CoMoF6 (space group R-3, no. 148) by DFT (PBEsol) (remark: not the ground state; doubtful) → volume 14 Å³/atom
VHf2MoC4 (space group Pmmm, no. 47) by DFT (PBEsol) → volume 11 Å³/atom
SrLu2O4 (space group Fd-3m, no. 227) by MACE-MPA-0 (machine-learned potential) → volume 16 Å³/atom
Nb4VCrC2N4 (space group Cm) by DFT (PBEsol) → volume 10 Å³/atom
WTaC2 (space group Pmm2, no. 25) by DFT (LDA) → volume 11 Å³/atom
ScNbO4 (space group Cmc21, no. 36), (001) plane strained biaxially by +2.4% by PET-MAD-S 1.6 (machine-learned potential) → volume 13 Å³/atom
Mn6InGaC2 (space group Fm-3m), -2% uniaxial strain along [001] by HISS → volume 15 Å³/atom
W2Cu (space group Fmmm, no. 69) by r2SCAN-L → volume 15 Å³/atom
FrBiBr6 (space group R-3, no. 148), (11-20) plane strained biaxially by +0.75% by PET-MAD-S 1.6 (machine-learned potential) → volume 36 Å³/atom
Sc2GaAlN4 (space group P4/mmm, no. 123), 3 GPa by DFT (r2SCAN) → volume 10 Å³/atom
ZnSiN2 (space group R3m, no. 160), 15 GPa by rev-vdW-DF2 → volume 10 Å³/atom
Rb3Na2I5 (space group Immm, no. 71) by DFT (PBEsol) → volume 40 Å³/atom
Sn2P2Te5 (space group P-3m1, no. 164) by rVV10 → volume 30 Å³/atom
RhNiP (space group F-43m, no. 216) by DFT (r2SCAN) → volume 13 Å³/atom
NaC (space group Immm, no. 71) by DFT (r2SCAN) → volume 18 Å³/atom; vs expt.: volume 18.05 Å³/atom (diffraction)
TaPt3 (space group Pm-3m, no. 221) by PET-OMat-S (machine-learned potential) → volume 16 Å³/atom; vs expt.: TaPt3 (Pmmn): volume 15.39 Å³/atom (diffraction)
PdAg (space group Fddd, no. 70) by PET-MAD-S 1.6 (machine-learned potential) → volume 16 Å³/atom
Ga2AlP2As (space group Imm2, no. 44), (010) plane strained biaxially by +3% by GFN1-xTB (tight binding) → volume 23 Å³/atom
ZrIrCuIn (space group F-43m, no. 216) by MACE-MPA-0 (machine-learned potential) → volume 17 Å³/atom
SrCaMgPSb (space group Cmc21) by DFT (r2SCAN) → volume 29 Å³/atom
LuHBr2 (space group P63/mmc) by vdW-DF-C09 → volume 20 Å³/atom
VPtTe4 (space group P-3m1, no. 164) by BEEF-vdW → volume 27 Å³/atom
Na2GeSeTe (space group P21/m, no. 11) by DFT (PBEsol) → volume 29 Å³/atom
La6Te4SO (space group C2/m), at 2 GPa by DFT (PBEsol) → volume 27 Å³/atom
As4Te3 (space group R-3m, no. 166), 1.5 GPa by rVV10 → volume 27 Å³/atom
AgGaP2Se2S4 (space group P1) by HSE06+D3(BJ) → volume 21 Å³/atom
antiperovskite La3InO (space group Pm-3m, no. 221) by PET-OMAD-S (machine-learned potential) → volume 26 Å³/atom
TaPt (space group P4/nmm, no. 129), (100) plane strained biaxially by -3% by optB88-vdW → volume 17 Å³/atom
RbLi2Sb (space group Amm2) by DFT (PBEsol) → volume 30 Å³/atom
MgHg2ZnS4 (space group R3m, no. 160) by PET-OMat-S (machine-learned potential) → volume 24 Å³/atom
Y2AgSn (space group Fm-3m, no. 225) by DFT (LDA) → volume 23 Å³/atom
Cu2CdSiSeTe3 (space group Cm, no. 8), -1% [100] uniaxial strain by hybrid DFT (HSE06) → volume 27 Å³/atom